DFT results

crystal, symmetry, case, theory, remark, result, measured
orthorhombic Hg2CdTe3, Imm2, -, B1WC, -, computed lowest direct bandgap 0.296 eV, -
tetragonal Ag2CuRu, P4mm, -, MACE-MPA-0 (machine-learned potential), -, bulk modulus B_0 119 GPa, -
cubic AuZnIn, F-43m, -, PBEsol, -, θ_D from elastic constants 143.7 K, -
Pt3TeSSe4, P3m1, +2% biaxial strain in the (0001) plane, r2SCAN+rVV10, -, average DOS within approximately ±0.2 eV of the Fermi level 0.299 states/eV per atom, -
Mg4CdTe5, R3m, -, PET-MAD-S 1.6 (machine-learned potential), -, heat of formation -1.0 eV per atom, -
rhombohedral ordered AlSb0.75As0.25, R-3m, -, r2SCAN+rVV10, -, heat of formation 0.0 eV per atom, -
trigonal BaCaCd2Ag2, P-3m1, -, HSE06, without LO-TO splitting, highest-frequency Γ mode without LO–TO splitting 160 1/cm, -
BaTeO3, P21/m, -, GLLB-SC, -, computed energy band gap 4.6 eV, "band gap 3.7 eV (powder, diffuse reflectance)"
cubic YScPd2, Fm-3m, -, PET-OMat-S (machine-learned potential), -, Voigt–Reuss–Hill shear modulus 23.39 GPa; Hill Young's modulus E_H 64.95 GPa; elastic stiffness c11 134.2 GPa; elastic stiffness c12 78.19 GPa; elastic stiffness c44 20.73 GPa; Poisson's ratio from the Hill-averaged bulk and shear moduli 0.388, -
orthorhombic CaO3, Aea2, -, r2SCAN, -, heat of formation -1.5 eV per atom, -
SnSTe, I212121, "-3% uniaxial strain along [100], other dimensions held", DD-RSH-CAM+SOC, -, computed energy band gap 2.1 eV, -
cubic WAl3, Pm-3m, -, WC, -, mean atomic volume 15 Å^3/atom, -
orthorhombic iron disilicide (FeSi2), Fmmm, -, SevenNet-l3i5 (machine-learned potential), -, highest Γ-point phonon frequency of the simulation cell 383.7 1/cm, -
tetragonal Al2SiTe, I-42d, -, LDA, without LO-TO splitting, highest-frequency Γ mode without LO–TO splitting 470 1/cm, -
AgGeSiAs2P, P1, -, PBEsol, -, mean atomic volume 22 Å^3/atom, -
orthorhombic Zr4RhCu, Cmmm, -, PBEsol, -, mean atomic volume 19 Å^3/atom, -